Calculated properties

Calculations on Pb4Pt4PdNi3 (I4mm, #107) (biaxial ε∥ = -3%, (100) plane) with DFT (r2SCAN) yield a calculated VBM–CBM gap of 0.00 eV.

Calculations on scheelite-type LuLiF4 (C2/c starting geometry) with SevenNet-0+D3(BJ) (machine-learned potential) yield a total energy with respect to the I41/a structure of 0.000 meV atom⁻¹.

Calculations on Cu4Ru2NbTa (Pmm2, #25) with DFT-PBEsol yield an average volume per atom of 13.4 Å3/atom.

With DFT-PBEsol, we obtain for Cd3Ru2Y (P6/mmm, #191) a lowest zone-center optical phonon frequency (negative if imaginary) of -27.52 cm-1.

With HSE12s, we obtain for Ni7Mo (P-6m2, #187) (biaxial ε∥ = -1%, (0001) plane) a calculated VBM–CBM gap of 0.00 eV.

Calculations on Ag5Au2 (C2/m) (+2% biaxial strain in the (100) plane) with DFT (r2SCAN) yield a distance from gold to the furthest atom in its first coordination sphere of 3.009 Å and a (100) out-of-plane strain of -2.477 %.

Calculations on Mo2Re2S5TeSe2 (Pm) (+1.5% uniaxial strain along [100]) with r2SCAN+D3(BJ) yield a density of states N(E) averaged over approximately EF ± 0.4 eV of 0.412 states/eV per atom, an E(ε) − E(0) of 1.794 meV atom⁻¹ and a σ_uniaxial (tensile > 0) of 1.853 GPa.

With DFT-PBEsol, we obtain for FeRh (I41/amd, #141) an average volume per atom of 12.6 Å3/atom. Experimentally, FeRh (Pm-3m) has a volume of 13.41 Å³/atom (diffraction).

Calculations on CoWO3F2 (Cmcm) with PBE+U yield a maximum local spin moment of 2.780 μ_B.

With DFT-PBEsol, we obtain for TiOsFeAl (F-43m) (+2.4% biaxial strain in the (001) plane) a density of states N(E) averaged over approximately EF ± 0.2 eV of 0.827 states/eV per atom, a ⟨vF⟩ of 2.564 10⁵ m/s, a spin polarization ratio near the Fermi energy of -59.61 %, a maximum local spin moment of 0.897 μ_B, an E_MCA (positive: easy axis, negative: easy plane) of -0.157 meV atom⁻¹ and a MAE density (easy axis if positive) of -1.876 MJ/m³.

With DFT (r2SCAN), we obtain for θ-TaN a unit cell dimension a of 2.936 Å, a c of 2.885 Å, a ρ_calc of 15.03 g/cm³, a mean distance to the closest neighbouring atom of 2.226 Å, a minimum first-shell distance around Ta of 2.226 Å and a distance from tantalum to the furthest atom in its first coordination sphere of 2.226 Å. When TaN (P-6m2) is measured, a = 2.934, c = 2.883 Å (powder XRD refinement). When TaN (phase not stated) is measured, the density is 14.1 g/cm³ (X-ray density).

Calculations on Hg3MgSTe3 (R3m, #160) with PET-OMat-S (machine-learned potential) yield a heat of formation of -0.30 eV/atom.

With DFT-PBEsol, we obtain for SnRuLaSi (P21/m, #11) (in the unit cell of LaRuGeSi) a Debye temperature (elastic) of 352.0 K.

Calculations on Pt3NiSe4 (Fmmm, #69) with PBEsol+DMFT yield a maximum PM-phase persistent d-shell moment of 0.506 μ_B, a highest instantaneous on-site magnetic moment of the d electrons of 1.025 μ_B and a mass enhancement factor of 1.825.

Calculations on Cu2RbCsF6 (I422, #97) (P = 2 GPa) with PBE0 yield an average volume per atom of 15.1 Å3/atom.

Calculations on CsKTeSe (P3m1) (-1.2% uniaxial strain along [11-20]) with hybrid DFT (HSE06) yield an average volume per atom of 45.1 Å3/atom.

Calculations on Lu2CN2O2 (P-3m1, #164) with DFT (r2SCAN) yield a bulk elastic modulus of 139 GPa.

Calculations on Cd3SbI3 (Pm, #6) with SG4 yield a heat of formation of -0.41 eV/atom.

Calculations on In9AgNi5 (P31m, #157) (biaxial ε∥ = -1%, (0001) plane) with DFT-PBEsol yield an average volume per atom of 17.7 Å3/atom.

With DFT (r2SCAN), we obtain for InPdF6 (P-1, #2) (under uniaxial strain of +2.4% in the [100] direction, other dimensions fixed) a mean distance to the closest neighbouring atom of 1.997 Å, a minimum first-shell distance around Pd of 1.965 Å and a distance from palladium to the furthest atom in its first coordination sphere of 2.141 Å.

With DFT-PBEsol, we obtain for ullmannite-type BiIrS (under uniaxial strain of -3.6% in the [001] direction, other dimensions fixed) an electron band mass of 0.39 m₀.

With DFT (LDA), we obtain for C15 Co2Hf (Fd-3m, #227) a density of states N(E) averaged over approximately EF ± 0.2 eV of 1.290 states/eV per atom and a maximum local spin moment of 0.000 μ_B.

Calculations on AlLaF6 (Fm-3m, #225) (+1% [110] uniaxial strain) with AM05 yield a calculated VBM–CBM gap of 6.56 eV.

With r2SCAN+SOC, we obtain for Ti2CSb (P63/mmc, #194) a density of states N(E) averaged over approximately EF ± 0.2 eV of 0.656 states/eV per atom.